Simulation summary

When LaTiAl2O6 [I-42m, no. 121] is calculated with GGA-PBEsol, the ρ is 5.617 g/cm^3, the nearest-neighbor distance averaged over all atoms is 1.969 Å, the length of lattice vector a is 5.156 Å, the length of lattice vector c is 7.487 Å and the average Ti-site bond length (4 nearest neighbors) is 2.111 Å. Experiment gives BiFeO3 (R3c) an ordered moment of 3.9 μB (for Fe, give or take 0.2, including the spin that spreads onto neighbouring oxygen, at 5 K, by inelastic neutron scattering, on a single crystal). When BiFeO3 [P4mm, no. 99] is calculated with r²SCAN (remark: not the ground state), the maximum local spin moment is 4.066 Bohr magnetons. We ran GGA-PBEsol on Al3GaN4 [Pm-3m, no. 221] (at 12 GPa) and found that its volume per atom is 8.2 Å^3/atom. We ran r²SCAN+D3(BJ) on Sb2STe2 [Cm, no. 8] (at 1.5 GPa) and found that its length of lattice vector a is 14.64 Å, its lattice parameter b is 4.069 Å, its length of lattice vector c is 9.721 Å, its ρ is 6.102 g/cm^3, its nearest-neighbor distance averaged over all atoms is 2.711 Å and its shortest bond length from Sb to its first coordination sphere is 2.465 Å. We ran GGA-PBEsol on HfZrTiSiO8 [P2] (+2% biaxial strain in the (100) plane) (remark: doubtful) and found that its CBM effective mass is 1.09 mₑ. When BiSbTe3 [Cm, no. 8] is calculated with PBE+D3(BJ) (remark: doubtful: the gap is so narrow that the bands may be crossed or inverted), the computed Eg^dir is 0.078 eV. We ran GGA-PBE on CuPdSn [I4/mmm, no. 139] and found that its density of states within about 0.2 eV of the Fermi energy is 0.374 states/eV per atom, its direction-averaged Drude plasma frequency is 6.303 eV, its in-plane Drude plasma frequency is 6.889 eV, its c-axis Drude plasma frequency is 4.923 eV, its ⟨ρλ⟩ (orientational average) is 11.09 10⁻¹⁶ Ω m² and its ab-plane ρ × λ is 9.459 10⁻¹⁶ Ω m². We ran GGA-PBE on a two-dimensional (2D) nanosheet of In2SeS (remark: doubtful) and found that its electron affinity (EA) is 3.82 eV. We ran optB88-vdW on NbP [I41md, no. 109] and found that its volume per atom is 16.2 Å^3/atom. When Ga3PNSb [Imm2, no. 44] is calculated with GGA-PBE, the length of lattice vector a is 3.736 Å, the lattice parameter b is 3.897 Å, the length of lattice vector c is 16.50 Å, the ρ is 5.196 g/cm^3 and the nearest-neighbor distance averaged over all atoms is 2.273 Å. When Mn2Co3Ni3 [P-4m2] (+1% uniaxial strain along [001]) is calculated with GGA-PBE, the volume per atom is 11.1 Å^3/atom. When Au4Pb2P3Sb [Cm, no. 8] is calculated with GGA-PBEsol, the density of states within about 0.2 eV of the Fermi energy is 0.349 states/eV per atom. When Ru3Co [Pmm2, no. 25] is calculated with vdW-DF2, the volume per atom is 14.2 Å^3/atom. When Cu2S [P43212, no. 96] is calculated with r²SCAN+D3(BJ)-ATM, the CBM effective mass is 0.29 mₑ. In experiments on LuNi4Sn (F-43m), the volume is 14.18 Å³/atom (diffraction). We ran GGA-PBE on LuNi4Sn [F-43m, no. 216] and found that its volume per atom is 14.3 Å^3/atom. When HfVSi8C10 [Cm, no. 8] is calculated with GGA-PBE, the ΔHf is -0.11 eV/atom.